With DFT (r2SCAN), we obtain for ordered Hf0.5Zr0.5Se2 (Pc) a density of 7.026 g/cm3, a nearest-neighbor distance averaged over all atoms of 2.647 angstrom, a unit-cell edge length a of 6.470 angstrom, a b of 6.388 angstrom, a cell parameter along the c axis of 6.697 angstrom and a lattice angle β of the conventional cell of 90.21 degrees.

Calculations on Li6TaNb4VCo6Al6 (P1) with DFT (r2SCAN) yield a density of 6.094 g/cm3, a nearest-neighbor distance averaged over all atoms of 2.476 angstrom, a unit-cell edge length a of 7.279 angstrom, a b of 7.290 angstrom, a cell parameter along the c axis of 7.293 angstrom and an avg. distance from Ta to its 14 NNs of 2.754 angstrom.

Calculations on TiNi5 (Cmmm) with DFT (r2SCAN) yield a density of 8.533 g/cm3, a nearest-neighbor distance averaged over all atoms of 2.471 angstrom and an avg. distance from Ti to its 12 NNs of 2.512 angstrom.

With DFT (r2SCAN), we obtain for Mg6Sc6ZrTi2 (Fmmm) a density of 2.963 g/cm3, a nearest-neighbor distance averaged over all atoms of 3.065 angstrom, a unit-cell edge length a of 4.528 angstrom, a b of 13.63 angstrom, a cell parameter along the c axis of 21.88 angstrom and an avg. distance from Zr to its 12 NNs of 3.151 angstrom.

With DFT (r2SCAN), we obtain for ZrNi6Pt2 (Immm) a density of 12.14 g/cm3, a nearest-neighbor distance averaged over all atoms of 2.550 angstrom, a unit-cell edge length a of 3.585 angstrom, a b of 7.852 angstrom, a cell parameter along the c axis of 8.100 angstrom and an avg. distance from Pt to its 12 NNs of 2.615 angstrom.

With DFT (r2SCAN), we obtain for Ag4TeSe3S2 (Cm) a density of 5.847 g/cm3, a nearest-neighbor distance averaged over all atoms of 2.438 angstrom, a unit-cell edge length a of 16.65 angstrom, a b of 4.212 angstrom, a cell parameter along the c axis of 6.971 angstrom and a lattice angle β of the conventional cell of 92.22 degrees.

With DFT (PBEsol), we obtain for CoCu8 (I4/mmm) a density of 9.319 g/cm3, a nearest-neighbor distance averaged over all atoms of 2.496 angstrom, a unit-cell edge length a of 7.529 angstrom, a cell parameter along the c axis of 3.566 angstrom and an avg. distance from Cu to its 12 NNs of 2.515 angstrom.

With DFT (r2SCAN), we obtain for SrCaCuSb (I-4m2) a density of 4.654 g/cm3, a nearest-neighbor distance averaged over all atoms of 3.310 angstrom, an avg. distance from Sr to its 8 NNs of 3.310 angstrom and an avg. distance from Ca to its 8 NNs of 3.310 angstrom.

With DFT (r2SCAN), we obtain for Rb2WClI5 (I4mm) a density of 4.777 g/cm3, a nearest-neighbor distance averaged over all atoms of 2.922 angstrom, a unit-cell edge length a of 8.229 angstrom, a cell parameter along the c axis of 10.52 angstrom and an average distance between each I atom and its closest neighbour of 2.756 angstrom.

With DFT (r2SCAN), we obtain for monoclinic lithium zirconate a density of 4.206 g/cm3, a nearest-neighbor distance averaged over all atoms of 2.076 angstrom, a unit-cell edge length a of 5.352 angstrom, a b of 9.037 angstrom, a cell parameter along the c axis of 5.384 angstrom and a lattice angle β of the conventional cell of 111.8 degrees. Experimentally, Li2ZrO3 (C2/c) has a density of 4.15 g/cm³ and a = 5.427, b = 9.031, c = 5.423 Å (powder X-ray diffraction, on the paper's own axes).

With DFT (PBEsol), we obtain for Fe6InGaB (P-6) a density of 8.197 g/cm3, a nearest-neighbor distance averaged over all atoms of 2.260 angstrom, a unit-cell edge length a of 6.534 angstrom, a cell parameter along the c axis of 2.906 angstrom, an avg. distance from Ga to its 9 NNs of 2.511 angstrom and an avg. distance from In to its 9 NNs of 2.640 angstrom.

Calculations on In2AlGa5Sb2As6 (Fmm2) with hybrid DFT (HSE06) yield a density of 5.231 g/cm3, a nearest-neighbor distance averaged over all atoms of 2.526 angstrom, a unit-cell edge length a of 8.336 angstrom, a b of 8.340 angstrom, a cell parameter along the c axis of 23.71 angstrom and an avg. distance from Al to its 4 NNs of 2.560 angstrom.